Simulation summary

compound & space group & system & theory & remark & result & measured \\
\hline
CdPbC$_4$N$_4$S$_4$ & C2 & - & optB88-vdW & - & calculated band gap E$_g$ 2.64 eV & - \\
Tl$_2$TeCl$_2$Br$_4$ & I4/m & - & hybrid DFT (HSE06) & - & electron band mass 0.62 m₀ & - \\
RbPN$_2$ & Fd$\bar{3}$m & - & PET-OMat-S (machine-learned potential) & - & bulk modulus B$_0$ 152 GPa & - \\
ZrIr$_2$Pt & P4/mmm & - & DFT (PBEsol) & - & second-order elastic constant C$_{13}$ 206.4 GPa; second-order elastic constant C$_{33}$ 439.3 GPa; second-order elastic constant C$_{44}$ 204.3 GPa; directionally averaged bare plasma frequency 5.619 eV; intraband plasma frequency ω$_p$ (E ∥ ab) 5.816 eV; Drude plasma energy ħω_p along the c axis 5.202 eV & - \\
ordered Mg$_{0.75}$Zn$_{0.25}$O & P$\bar{6}$m2 & +3% uniaxial strain parallel to [11$\bar{2}$0] & hybrid DFT (HSE06) & - & calculated minimum vertical band gap 4.450 eV & - \\
Cs$_4$Ag$_2$CuAuTe$_4$ & Imm2 & - & HSE12s & - & V/N 37.1 A^3/atom & - \\
ordered Sc$_{0.5}$In$_{0.5}$N & R3m & uniaxially strained by +1.5% along [0001], zero transverse strain & hybrid DFT (HSE06) & - & calculated band gap E$_g$ 2.14 eV & - \\
ordered In$_{0.25}$Ga$_{0.75}$As & R3m & - & PET-OMat-S (machine-learned potential) & without LO-TO splitting & highest phonon wavenumber at q = 0 (without LO–TO splitting) 250 cm-1 & - \\
TiW$_2$ & Fd$\bar{3}$m & - & DFT (PBEsol) & - & V/N 16.9 A^3/atom & - \\
Rh$_5$Pb$_3$ & Cmmm & - & hybrid DFT (HSE06) & - & min. optical phonon freq. at Γ (imag. as negative) 71.48 cm-1 & - \\
ordered Al$_{0.25}$In$_{0.75}$Se$_2$ & Cm & - & r²SCAN+D3(BJ) & - & E$_f$ -0.56 eV atom⁻¹ & - \\
W$_2$MoS$_3$Se$_3$ & Cm & - & rVV10 & - & V/N 20.0 A^3/atom & - \\
InGaS2 & I4/mcm & on the lattice of InAlS2 & DFT (r2SCAN) & - & average DOS within approximately ±0.2 eV of the Fermi level 0.034 states/eV per atom & - \\
NbMoS$_3$Se & P3m1 & +0.75% uniaxial strain parallel to [11$\bar{2}$0] & r²SCAN+D3(BJ) & - & unit cell dimension a 3.286 angstrom; c 12.35 angstrom; mass density 5.208 g/cm³; mean distance to the closest neighbouring atom 2.455 angstrom; min. Se–1NN distance 2.527 angstrom; distance from Se to its farthest first-shell neighbor 2.534 angstrom & - \\
CaMgPd$_2$Si$_2$ & P$\bar{3}$m1 & using the CaMgPd$_2$Ga$_2$ cell parameters & WC & - & average DOS within approximately ±0.2 eV of the Fermi level 0.425 states/eV per atom & - \\
KPbIrH$_6$ & F$\bar{4}$3m & - & DFT (r2SCAN) & - & E$_f$ -0.21 eV atom⁻¹ & - \\
Sb$_2$S & P4/nmm & - & M06-SX & - & average DOS within approximately ±0.2 eV of the Fermi level 0.314 states/eV per atom & - \\
Co2AlRu3Cu2 & I4mm & - & optB86b-vdW & - & magnetic moment 0.33 μ_B/atom & - \\
TiSi2-type titanium digermanide & - & (001) in-plane biaxial strain of -1% & DFT (r2SCAN) & - & min. optical phonon freq. at Γ (imag. as negative) 101.3 cm-1 & - \\
Ta$_5$Pt & C2/m & (100) in-plane biaxial strain of +0.75% & DFT (PBEsol) & - & average DOS within approximately ±0.2 eV of the Fermi level 0.671 states/eV per atom; E(ε) − E(0) 1.859 meV/atom; mean biaxial stress (tension positive) 2.211 GPa & - \\
Hf$_2$TaN & Cmmm & - & optB86b-vdW & - & V/N 16.1 A^3/atom & - \\
Si2S3O & C2 & +2% biaxial strain in the (010) plane & HSE12s & - & V/N 21.3 A^3/atom & - \\
6H-SiC & P63mc & at 2.5 GPa & Tersoff (force field) & - & V/N 9.7 A^3/atom & SiC (6-layer polytype, P63mc) at ambient pressure: volume 10.36 Å³/atom (diffraction) \\
TiPt$_6$Pd & P4/mmm & (001) in-plane biaxial strain of +2% & DFT (PBEsol) & - & average DOS within approximately ±0.2 eV of the Fermi level 0.954 states/eV per atom; mean biaxial stress (tension positive) 5.403 GPa & - \\